Computed values

Si4TaTi (space group C2/m) was studied in PW91, where its computed band-gap energy equals 0.0 eV.

Sc2In (space group P63/mmc) (-1.2% biaxial strain in the (10-10) plane) was studied in WC, where its mean density of states in a window of roughly ±0.2 eV centred on EF equals 1.385 states/eV per atom, its strain energy Es equals 2.626 meV per atom and its mean biaxial stress (tension positive) equals -1.707 GPa.

Within PBE+D3(BJ), SSeW (space group R3m) ((0001) plane strained biaxially by +0.75%) is found to have a computed minimum vertical band gap of 1.716 eV. Experimentally, SSeW (alloy, P63/mmc) has an optical gap of 1.77 eV (1 layer, micro-photoluminescence peak).

Within MACE-MPA-0 (machine-learned potential), RhY2Zn (space group P4/mmm) ((001) plane strained biaxially by +1.5%) is found to have an atomic volume of 22 Å³ per atom.

CeIr5 (space group P6/mmm) (external pressure of 10 GPa) was studied in r2SCAN meta-GGA, where its volume change equals -3.531 %.

Co5IrMoTa (space group Amm2) was studied in SevenNet-0 (machine-learned potential), where its wavenumber of the lowest-lying optical phonon at the Brillouin zone centre (negative if imaginary) equals 67.85 cm^-1.

Within DFT-LDA, AsCr2 (space group P4/nmm) ((001) plane strained biaxially by -1%) is found to have a magnetic moment of 0.0 μB per atom.

Ga3InTe4 (space group P3m1) was studied in SevenNet-0+D3(BJ) (machine-learned potential) (remark: without LO-TO splitting), where its highest-frequency Γ mode without LO–TO splitting equals 250 cm^-1.

willemite-II silicon nitride was studied in r2SCAN meta-GGA, where its atomic volume equals 10 Å³ per atom. As measured, Si3N4 (P63/m) has a volume of 10.40 Å³/atom (295 K, diffraction).

hcp copper (space group P63/mmc) was studied in BLYP, where its computed band-gap energy equals 0.0 eV. In the lab, Cu (phase not stated) shows a band gap of 0 eV (a metal, no gap).

Within DFT-LDA, Li2NbO6Ta (space group R3) ((0001) plane strained biaxially by +2.4%) is found to have a computed band-gap energy of 3.4 eV.

AlAs3GaIn (space group Cm) was studied in PET-MAD-S 1.6 (machine-learned potential), where its incompressibility equals 63 GPa.

Within rev-vdW-DF2, Ge2Te5Y2 (space group P-3m1) is found to have a computed band-gap energy of 0.9 eV.

NbO4Ru (space group Cmmm) (+2.4% axial strain in the [100] direction) was studied in MACE-MPA-0 (machine-learned potential), where its atomic volume equals 12 Å³ per atom.

K4TiSe4 (space group P-43m) was studied in DFT-LDA, where its wavenumber of the lowest-lying optical phonon at the Brillouin zone centre (negative if imaginary) equals 33.02 cm^-1.

Pd4Se5SnTe5 (space group P3m1) was studied in LAK (remark: doubtful: it includes the strain energy of another functional's geometry), where its ΔEf equals -0.1 eV atom⁻¹.

Bi2Ca2OSr2 (space group Imm2) was studied in SevenNet-0 (machine-learned potential), where its wavenumber of the lowest-lying optical phonon at the Brillouin zone centre (negative if imaginary) equals 36.39 cm^-1.

CdMn3O12Ru4 (space group Im-3) was studied in r2SCAN meta-GGA, where its maximum site-projected spin moment equals 3.930 Bohr magnetons.

CaCdO6Si2 (space group C2/c) was studied in PBE+D3(BJ), where its electron band mass equals 0.41 m₀.

alpha-beryllium sulphate (external pressure of 6 GPa) was studied in HSE06@PBE, where its computed minimum vertical band gap equals 9.807 eV.

Within MACE-MPA-0+D3(BJ) (machine-learned potential), CdO4Sc2 (space group Fd-3m) is found to have a wavenumber of the lowest-lying optical phonon at the Brillouin zone centre (negative if imaginary) of 117.9 cm^-1.

YSc2InN4 (space group P2/m) (+3.6% biaxial strain in the (001) plane) was studied in DFT (PBEsol), where its electron band mass equals 0.29 m₀.

B2CoFe (space group P21/m) was studied in PET-OMat-S (machine-learned potential), where its atomic volume equals 8 Å³ per atom.

Within rev-vdW-DF2, O8Ti3Zr (space group P-4m2) (remark: doubtful) is found to have a hole effective mass mh* harmonically averaged over directions of 2.260 m₀.

A sheet of Se2SnTe2Zr (in-plane strain: +1.5%, biaxial) was studied in DFT (PBEsol), where its computed band-gap energy equals 0.0 eV.

A sheet of MoTe4W (uniaxial strain of +6% parallel to the shortest primitive vector) was studied in PET-OMat-S (machine-learned potential), where its strain energy Es equals 26.79 meV per atom and its uniaxial stress as force per unit width (positive for tension) equals 3.673 N/m.

AuGaSeTe (space group R3m) was studied in AM05, where its ΔEf equals -0.1 eV atom⁻¹.

Within DFT (PBEsol), GaAl2AsSb2 (space group Imm2) (at 6 GPa) is found to have a wavenumber of the lowest-lying optical phonon at the Brillouin zone centre (negative if imaginary) of 47.19 cm^-1.

rocksalt titanium mononitride (space group Fm-3m) ((110) plane strained biaxially by +1%) was studied in LDA (VWN), where its mean density of states in a window of roughly ±0.2 eV centred on EF equals 0.414 states/eV per atom and its Fermi velocity averaged over the Fermi surface equals 7.103 10⁵ m/s.

AsLi5 (space group R32) was studied in PET-MAD-S 1.6 (machine-learned potential), where its atomic volume equals 16 Å³ per atom.

Fe7O8 (space group R-3m) was studied in DFT-LDA, where its mean density of states in a window of roughly ±0.4 eV centred on EF equals 0.814 states/eV per atom, its spin polarization ratio near the Fermi energy equals -11.63 % and its maximum site-projected spin moment equals 3.349 Bohr magnetons.

Within PBE+D3(BJ), Nb2SSe7W2 (space group P3m1) (external pressure of 2 GPa) is found to have an atomic volume of 19 Å³ per atom.